Calculated properties

Within DFT-HSE06, La2YSc (R3m) is found to have a theoretical band gap Eg of 0.00 eV.
the La3Pd2CuIn3 (10-10) surface (P-62m, hexagonal) (t_film = 19.7 Å) was studied in SG4, where its theoretical band gap Eg equals 0.00 eV.
A (001) thin film of ScIrAl2 (~14 Å thick, indexed on the ordered crystal's axes) was studied in DFT-PBEsol, where its theoretical band gap Eg equals 0.00 eV.
the USi3 (111) surface (Pm-3m, cubic) (t_film = 11.5 Å) was studied in DFT-HSE06, where its theoretical band gap Eg equals 0.00 eV. Experiment gives bulk USi3 (Pm-3m) a band gap of 0 eV (a metal, no gap).